CoCu in P63/mmc, +1.5% biaxial strain in the (0001) plane
functional: MEAM (force field)
E_strain: 4.614 meV per atom
average in-plane stress (σ_xx + σ_yy)/2 (tensile > 0): 4.082 GPa

AsSbSTe2 in R3m
functional: DFT (LDA)
remark: without LO-TO splitting
top zone-centre optical mode: 218 cm⁻¹

nickeline (nickel monoarsenide) in P63/mmc, ε_[11-20] = +0.75%, uniaxial
functional: DFT-PBE
c-axis length: 5.040 Å
theoretical density: 7.611 g/cm3
average nearest-neighbor distance: 2.455 Å
shortest As nearest-neighbour distance: 2.455 Å
distance from arsenic to the furthest atom in its first coordination sphere: 2.459 Å
average transverse strain: -0.277 %
observed: unstrained NiAs (NiAs type, P63/mmc): density 7.77 g/cm³ (X-ray density); unstrained NiAs (nickeline, P63/mmc): a = 3.602, c = 5.009 Å

lithium hexafluorotitanate in P42/mnm, -4.5% biaxial strain parallel to (001), zero out-of-plane strain
functional: DFT-PBEsol
calculated smallest valence-to-conduction band gap at the same k-point: 4.607 eV

SbAlSe2Te in R3m
functional: PBE+D3(BJ)
volume: 25.3 Å³/atom

Ge4S2SeTe in Pm, +1% uniaxial strain along [100]
functional: HSE06@PBE
calculated bandgap: 1.06 eV

hunchunite (PbAu2)
functional: SCAN
volume: 21.1 Å³/atom
observed: volume 20.75 Å³/atom (diffraction)

Ag8O3S in P-42m
functional: DFT-PBEsol
remark: without LO-TO splitting
top zone-centre optical mode: 562 cm⁻¹

MgZnSe2 in R-3m
functional: DFT-PBE
volume: 20.2 Å³/atom

Pd3Si2 in P-6m2
functional: PET-OMat-S (machine-learned potential)
volume: 15.8 Å³/atom

intermetallic Cs5Sr2Bi3 in I4/mmm
functional: DFT-r2SCAN
volume: 51.4 Å³/atom

lithium nickel dioxide in Imma
functional: DFT-PBEsol
net spin moment: 0.06 μB/atom

L10 FeNi in P4/mmm
functional: DFT-PBEsol
volume: 10.8 Å³/atom
observed: volume 11.49 Å³/atom (diffraction)

Sn4S7Te in R3m, +1% biaxial strain in the (0001) plane
functional: DFT-PBEsol
ε_⊥ (normal to the (0001) plane): -0.501 %

α-quartz beryllium difluoride
functional: DFT-r2SCAN
calculated smallest valence-to-conduction band gap at the same k-point: 9.406 eV

diniobium pentoxide in P2/m
functional: GW (G₀W₀@PBEsol)
calculated smallest valence-to-conduction band gap at the same k-point: 3.646 eV
observed: Nb2O5 (orthorhombic, Pbam): band gap 3.5 eV